DFT results

AgTaO3 (space group Pm-3m), on the lattice of KTaO3
functional: mBJ+SOC
calculated bandgap: 2.50 eV

monoclinic BaVAs2O8 (space group C2/m), +1% equibiaxial strain in (001)
functional: PBEsol
calculated bandgap: 0.00 eV

Sc2S3 (space group Fddd), -1.2% biaxial strain in the (001) plane
functional: PBEsol
calculated bandgap: 0.70 eV
experiment: unstrained Sc2S3 (Fddd): band gap = 2.78 eV

trigonal lead magnesium sulfide (PbMgS2) (space group P3m1), lattice parameters set to PbCdS2 values
functional: rev-vdW-DF2
calculated bandgap: 1.21 eV

Sc4Bi3Se (space group Cmmm)
functional: r2SCAN
calculated bandgap: 0.00 eV

monoclinic barium palladium sulfide (BaPd2S4) (space group P21/m)
functional: GLLB-SC
calculated bandgap: 1.65 eV

MnSe (space group Cmcm), on the lattice of TiSe
functional: HSE06
calculated bandgap: 0.00 eV
experiment: unstrained MnSe (NaCl type, Fm-3m): band gap = 2.5 eV

Co2Cu2NiAg (space group Amm2)
functional: PBEsol+DMFT
calculated bandgap: 0.00 eV

tetragonal CsHI2 (space group I4/mcm), uniaxially strained by -1% along [100]
functional: r2SCAN
calculated bandgap: 4.20 eV

tetragonal VRh intermetallic (space group P4/mmm), uniaxially strained by +1% along [100]
functional: PBEsol
calculated bandgap: 0.00 eV

B20 MnSi (space group P213), at 15 gigapascals
functional: v2-sregTM
calculated bandgap: 0.00 eV
experiment: MnSi (P213) at ambient pressure: band gap = 0 eV (a metal, no gap)

trigonal lanthanum lutetium scandium oxide (La3LuSc2O9) (space group P3m1), -1% equibiaxial strain in (0001)
functional: r2SCAN
calculated bandgap: 3.24 eV

KZrS2 (space group R-3m)
functional: PBEsol
calculated bandgap: 0.00 eV

tetragonal CS2 (space group P42/mnm)
functional: HSE12
calculated bandgap: 4.38 eV

monoclinic gold chloride (AuCl3) (space group P21/c), uniaxially strained by -1.5% along [100]
functional: HSE06+D3
calculated bandgap: 2.58 eV

tetragonal titanium oxide (Ti4O5) (space group I4/m), -1% equibiaxial strain in (001)
functional: PBEsol
calculated bandgap: 0.00 eV

tetragonal magnesium silver phosphide (MgAg4P2) (space group P42/mnm)
functional: EV93
calculated bandgap: 0.00 eV

orthorhombic Ga4AlAs3Sb2 (space group Imm2), at 0.5 gigapascals
functional: r2SCAN
calculated bandgap: 0.65 eV

C28H14O6 (space group P21/c)
functional: HSEsol
calculated bandgap: 1.01 eV

monoclinic Ba2N6BrF (space group Pm)
functional: HSE12s
calculated bandgap: 5.25 eV

tetragonal Si (space group I4/mmm)
functional: HSE06
calculated bandgap: 0.00 eV
experiment: Si (phase not stated): band gap = 1.12 eV (indirect, intrinsic)

tetragonal B5PAs2Sb2 (space group I-4m2)
functional: rSCAN
calculated bandgap: 0.68 eV

HfPtSe2Te2 (space group P3m1)
functional: TM
calculated bandgap: 0.00 eV

Ni2B (space group Immm), at 4 GPa
functional: PBEsol
calculated bandgap: 0.00 eV
experiment: Ni2B (I4/mcm) at ambient pressure: band gap = 0 eV (metallic, no gap)

orthorhombic Zr4Ti2VBi intermetallic (space group Amm2)
functional: HSE06
calculated bandgap: 0.00 eV

orthorhombic Cu3BrI2 (space group Imm2)
functional: PBEsol
calculated bandgap: 0.89 eV

monoclinic W2TiS5Te (space group Cm), ε_biax = +1% in the (001) plane, all other strains zero
functional: HSE06+D3
calculated bandgap: 0.72 eV

cubic Ba2BiTaO6, at 2.5 gigapascals
functional: r2SCAN
calculated bandgap: 2.94 eV
experiment: Ba2BiTaO6 (R-3): band gap = 3.2 eV (film, 40 nm, optical absorption)

monoclinic barium titanium oxide (BaTi2O5) (space group C2/m), at 8 gigapascals
functional: SG4
calculated bandgap: 1.86 eV
experiment: BaTi2O5 (C2): optical gap = 3.4 eV (roughly, at an unstated temperature, from the optical absorption edge, on a single crystal)

tetragonal sodium bismuth tin oxide (NaBiSn2O6) (space group P4/mmm)
functional: HSEsol
calculated bandgap: 3.43 eV

rhombohedral lead magnesium selenide (Pb3MgSe4) (space group R-3m), uniaxially strained by -1.5% along [1-100]
functional: HSE06
calculated bandgap: 0.60 eV

In3AlSbP2As (space group Ima2), -2% biaxial strain in the (001) plane
functional: HSE06
calculated bandgap: 0.71 eV